In2TeO6 (indium tellurate) (space group P321)
functional: r2SCAN
volume per atom: 12.4 Å³ per atom

Bi2YO4I (space group P4/mmm)
functional: r²SCAN+rVV10
volume per atom: 18.2 Å³ per atom
measured: volume 18.14 Å³/atom (diffraction)

Sn3La7N2 (space group Cmmm)
functional: PBEsol
volume per atom: 26.3 Å³ per atom

A15 AuZr3 (space group Pm-3n)
functional: r²SCAN+rVV10
volume per atom: 20.7 Å³ per atom
measured: volume 20.64 Å³/atom (diffraction)

Ni2HoSi3 (space group I4/mmm)
functional: r2SCAN
volume per atom: 14.8 Å³ per atom

Zn4MgSe5 (space group I-4)
functional: HSE06
volume per atom: 23.8 Å³ per atom

TiSn2O6 (space group P42/mnm)
functional: r²SCAN+rVV10
volume per atom: 11.5 Å³ per atom

SnCu2Y2 (space group Cmmm)
functional: r2SCAN
volume per atom: 21.2 Å³ per atom

AgRh2Ba6 (space group P-31m)
functional: r2SCAN
volume per atom: 44.9 Å³ per atom

SnNi4Sb12 (space group Im-3)
functional: r2SCAN
volume per atom: 23.3 Å³ per atom

Sn2Sc6O (space group P-3m1)
functional: r2SCAN
volume per atom: 19.9 Å³ per atom

Ag2AlBS4 (space group I-4)
functional: r2SCAN
volume per atom: 18.6 Å³ per atom